Computed values

When C5 Nb2 Si2 Ta1 in P3m1 is calculated with SevenNet-0 (machine-learned potential), the shear modulus (VRH average) is 61.12 GPa, the E_Hill is 167.7 GPa, the C11 is 309.5 GPa, the C12 is 162.9 GPa, the C13 is 162.9 GPa and the C33 is 371.0 GPa.
We ran PBEsol on Cu1 Ir1 Rh1 Si1 in F-43m and found that its C44 is 102.4 GPa, its free-carrier plasma energy averaged over all directions is 5.720 eV, its ⟨ρλ⟩ (orientational average) is 11.14 10⁻¹⁶ Ω m², its ν_VRH is 0.347, its v_L (polycrystal) is 5.530 km/s and its v_t (polycrystal) is 2.675 km/s.
When Ca4 Pt1 in Pm-3m is calculated with HISS, the theoretical band gap E_g is 0.00 eV.
We ran r²SCAN on Ag1 Ti1 Zr1 in I4mm (uniaxial strain ε = -1% along [100]) (remark: without LO-TO splitting) and found that its highest Γ-point phonon frequency is 249 cm^-1.
When Cs2KMoBr4F2 in I4/mmm is calculated with HSE06 (remark: doubtful: the cell and its end members may not have kept one structure), the formation energy referenced to the Fm-3m phases of Cs2KMoBr6 and Cs2KMoF6 is 17.30 meV atom⁻¹.
When Co1 Fe1 Mn1 Si1 in F-43m is calculated with PBEsol, the shear modulus (VRH average) is 119.0 GPa, the E_Hill is 309.2 GPa, the C11 is 347.8 GPa, the C12 is 211.0 GPa, the C44 is 172.3 GPa and the largest local magnetic moment (spin contribution) is 2.560 μ_B. Experimentally, it has an ordered moment of 2.22 μB (polycrystal, for Mn, 295 K, XMCD sum rules).
We ran HSE06 on Au2 Ba1 P4 in I4/mmm and found that its ΔH_f is -0.40 eV/atom.
We ran PBEsol on Ba2Sr2Ti2Te3Se5 in P1 (remark: doubtful) and found that its reciprocal of the direction-averaged inverse hole effective mass is 0.859 m_0.
When As1 Ba1 K1 in F-43m is calculated with PBEsol+D3(BJ), the shear modulus (VRH average) is 11.49 GPa, the E_Hill is 30.18 GPa, the C11 is 47.62 GPa, the C12 is 16.54 GPa and the C44 is 9.38 GPa.
We ran HSE06 on Bi1 H2 Sr2 in I4/mmm and found that its ΔH_f is -0.75 eV/atom.
We ran PBEsol on O2 Si1 in P2_1/c (under biaxial strain of -1.5% in the (100) plane) and found that its wavenumber of the lowest-lying optical phonon at the Brillouin zone centre (negative if imaginary) is 21.75 cm^-1, its mean high-frequency relative permittivity is 2.279 and its directionally averaged long-wavelength refractive index is 1.510. Experimentally, unstrained O2 Si1 (phase not stated) has an electronic permittivity of 2.3 (square of refractive index). Experimentally, unstrained O2 Si1 (tridymite) has a refractive index of 1.47 (average).
When Au2CrO2 in P-3m1 (-0.5% biaxial strain in the (0001) plane) is calculated with AM05 (remark: doubtful: the k-mesh, or the interpolation on it, may be too coarse), the magnetization M is 0.54 μB per atom.